Simulation summary

CrHfN₂ (P6̄m2) by RPBE → average volume per atom 10.6 A^3/atom
WO3 (Im-3) by WC → average volume per atom 13.9 A^3/atom [experimental value: WO3 (P21/c): volume = 13.22 Å³/atom (diffraction)]
SiGe (R3̄m), -1.5% biaxial strain in the (11-20) plane by DFT-PBE → average volume per atom 21.6 A^3/atom
Co₂Ti₃Si₃ (P6₃/mcm) by DFT-PBE → average volume per atom 13.2 A^3/atom
MoFe2Al (Fm-3m) by DFT-PBEsol (remark: not the ground state) → average volume per atom 12.1 A^3/atom
InTe (R3m) by PBE+D3(BJ) → average volume per atom 35.2 A^3/atom [experimental value: InTe (Fm-3m): volume = 29.22 Å³/atom (diffraction)]
Ti₂CaSrO₆ (Cmcm) by DFT-PBE → average volume per atom 11.8 A^3/atom
AlInN₂ (P3m1), +2% biaxial strain in the (10-10) plane by DFT (LDA) → average volume per atom 13.0 A^3/atom
Ag by CHGNet 0.3.0 (machine-learned potential) → average volume per atom 18.0 A^3/atom [experimental value: volume = 17.06 Å³/atom (diffraction)]
InAlB2N4 (Pm), +1% biaxial strain in the (010) plane by PET-OMat-S (machine-learned potential) → average volume per atom 10.7 A^3/atom
ZrHfGe₂O₈ (P2) by DFT-PBEsol → average volume per atom 12.4 A^3/atom
CuSnO₂ (P4mm) by DFT (LDA) (remark: doubtful: it relaxed to a cell whose proportions differ from the given one's by over 8%) → average volume per atom 13.9 A^3/atom
BaGeZr₂O₆ (Pmm2) by SevenNet-0 (machine-learned potential) → average volume per atom 15.1 A^3/atom
rock-salt AgBr by DFT-r2SCAN → average volume per atom 24.2 A^3/atom [experimental value: volume = 24.04 Å³/atom (diffraction)]
Cd₂AsI (R3m) by PBE+D3(BJ) → average volume per atom 33.0 A^3/atom
VNbTa₂O₁₀ (Pm), at 3 GPa by DFT-r2SCAN → average volume per atom 13.2 A^3/atom